First-principles data

| crystal | symmetry | case | method | volume [Å³ per atom] | experiment |
|---|---|---|---|---|---|
| TiMoCN | I-4m2 | - | r²SCAN | 10 | - |
| Ge4S3Te | R3m | - | LDA+U | 23 | - |
| BeZnGe₂As₄ | I4̄, no. 82 | - | HSE06 | 21 | - |
| CrFe₂I₆ | C2/m, no. 12 | - | r2SCAN+rVV10 | 32 | - |
| GaAl₂N₂As | I4̄m2, no. 119 | - | LDA | 14 | - |
| Al₅N₄Sb | I4̄m2, no. 119 | - | PET-OMat-S (machine-learned potential) | 14 | - |
| LiMgHgBi | F4̄3m, no. 216 | - | r²SCAN | 23 | - |
| ordered Ge₀.₂₅Si₀.₇₅ | Cmcm, no. 63 | (001) plane strained biaxially by -0.75% | r²SCAN | 20 | - |
| MgSiO₃ | C2/m, no. 12 | (001) plane strained biaxially by +2.4% | PBEsol | 10 | unstrained MgSiO3 (Pbca): volume = 10.43 Å³/atom (diffraction) |
| LiNi₂Ge | Immm, no. 71 | - | HISS | 11 | - |
| ordered In₀.₅Al₀.₅P₀.₅As₀.₅ | P3m1, no. 156 | uniaxially strained by -1.5% along [11̄00] | PBEsol | 24 | - |
| Ti₆Mn₃Tl₂In | Cmmm, no. 65 | - | r²SCAN | 16 | - |